orthorhombic C₄Ta₄W [Pnma] was studied in DFT (r2SCAN), where its bulk modulus equals 325 GPa.
monoclinic F₂Ge₄Se₇ [C2] was studied in r2SCAN+rVV10, where its density equals 4.45 g/cm³, its energy above competing phases equals 12 meV/atom and its cohesive energy equals 3.57 eV/atom.
Ga2GeO5 [P2/m] was studied in r2SCAN, with faces that a learned potential relaxed and DFT didn't, where its formation energy of a 5 nm particle, from slabs that a learned potential relaxed and DFT didn't equals -1.849 eV per atom.
Within RPBE, the hexagonal GaOs₃Zr₂(0001) surface [P6₃/mmc] (slab: large) is found to have an adsorption energy of N by RPBE of -0.85 eV, an adsorption energy of O by RPBE of -1.33 eV and an adsorption energy of N less that of O by RPBE of 0.47 eV.
Within DFT (r2SCAN), tetragonal BeNi₂V [P4/mmm] is found to have a density of 7.28 g/cm³, an energy above competing phases of 1 meV/atom, a cohesive energy of 4.76 eV/atom and a states at Fermi level of 0.57 per eV per atom.
In experiments on NaNbO3 (orthorhombic, Pbcm), the density is 4.55 g/cm³. ilmenite-type NaNbO3 [R-3] was studied in DFT (r2SCAN), where its density equals 4.25 g/cm³, its energy above competing phases equals -49 meV/atom and its cohesive energy equals 5.95 eV/atom.
Within r2SCAN+U, LaCu3Fe4O12 [Im-3] is found to have a calculated band gap of 1.04 eV.
the monoclinic Ga₃In₈MgN₈Ni₂₆Pd₂(001) surface [Pm] was studied in DFT (r2SCAN), where its adsorption energy of whole CO2 in r2SCAN equals -0.08 eV.
Ni2Al4Se [R-3m] was studied in DFT (r2SCAN), where its calculated band gap equals 0.00 eV.
tetragonal CaGaS₄Y₄ [I4/m] was studied in DFT (r2SCAN), where its magnetic moment equals 0.00 μB per atom.
In the lab, Co2N (Pnnm) shows a volume of 9.52 Å³/atom (diffraction). Within DFT (r2SCAN), Co2N [Pbcn] is found to have a volume of 9.2 Å³ per atom.
Within DFT (r2SCAN), the orthorhombic BiO₃Rh(041) surface [Cmcm] (remark: may be polar) is found to have a surface energy of 1.12 J/m².
monoclinic FH₃NO₂V [Pc] was studied in r2SCAN+D4, where its density equals 2.82 g/cm³.
monoclinic Cu₃O₈TaTi₂ [C2/m] was studied in DFT (r2SCAN), where its formation energy equals -2.24 eV per atom.
SnGe2Si [Pc] was studied in hybrid DFT (HSE06), where its calculated least direct gap equals 0.90 eV and its calculated band gap with spin-orbit coupling equals 0.79 eV.
triclinic P₅Pd₆S₇ [P1] was studied in DFT (r2SCAN), where its density equals 4.90 g/cm³ and its cohesive energy equals 3.91 eV/atom.
Within DFT (r2SCAN), orthorhombic Pd₅Rh₃TeZn₆ [Pmm2] is found to have a formation energy of -0.48 eV per atom.
RbAgTe [P213] was studied in DFT-PBEsol, where its magnetic moment equals 0.00 μB per atom.
Within the study of a defect in HSE06 (in r2SCAN+rVV10's lattice), Br on S's site in WS2 [P63/mmc] is found to have a Br's donor level below the conduction-band bottom, by HSE06 of 0.46 eV and a defect's deepest level by HSE06, from the nearer band edge of 0.46 eV.
Measurements on InO4V (Cmcm) find a volume of 13.53 Å³/atom (diffraction). Within r2SCAN+U, orthorhombic InO₄V [Cmcm] is found to have a volume of 13.6 Å³ per atom.
orthorhombic Bi₂Fe₄Ir₃Ti₉ [Imm2] was studied in DFT (r2SCAN), where its formation energy equals -0.46 eV per atom.
Within hybrid DFT (HSE06), tetragonal BeNNa [I4₁/acd] is found to have a calculated least direct gap of 2.41 eV.
Sr4BeSb2Te2 [Pccm] was studied in r2SCAN+rVV10, where its shear modulus equals 25 GPa and its Young's modulus equals 61 GPa.
Within DFT (r2SCAN), tetragonal As₂BeGaLi [P4̄m2] is found to have a formation energy of -0.43 eV per atom.
Within hybrid DFT (HSE06), orthorhombic BaCaO₄Si [Pnma] is found to have a formation energy of -3.13 eV per atom.
Within DFT (r2SCAN), monoclinic As₆CdHfO₂₄Sc₄ [C2] is found to have a shear modulus of 77 GPa and a Young's modulus of 202 GPa.
hexagonal Ag₃Au₅Pt₄ [P6̄2m] was studied in DFT-PBEsol, where its density equals 17.87 g/cm³, its energy above competing phases equals 52 meV/atom and its states at Fermi level equals 0.43 per eV per atom.
Within DFT (r2SCAN), the (0001) surface of Ta2AlB6 [P6/mmm] (remark: on (0001), with the saddle 0.05 eV below the gas) is found to have a barrier to splitting gaseous H2O in r2SCAN of 0.00 eV.
Ni3CuSi8 [Pm-3m] was studied in DFT (r2SCAN), where its density equals 4.79 g/cm³, its energy above competing phases equals 88 meV/atom, its cohesive energy equals 4.78 eV/atom and its states at Fermi level equals 0.30 per eV per atom.
Within r2SCAN+U, CaTiV2O7 [Pnma] is found to have a density of 3.49 g/cm³ and an energy above competing phases of 40 meV/atom.
Within DFT (r2SCAN), Nb3Hg [P4/nmm] is found to have a magnetic moment of 0.00 μB per atom.
tetragonal Ca₂KOs₆Si₆Y₂ [I4/mmm] was studied in DFT (r2SCAN), where its magnetic moment equals 0.00 μB per atom.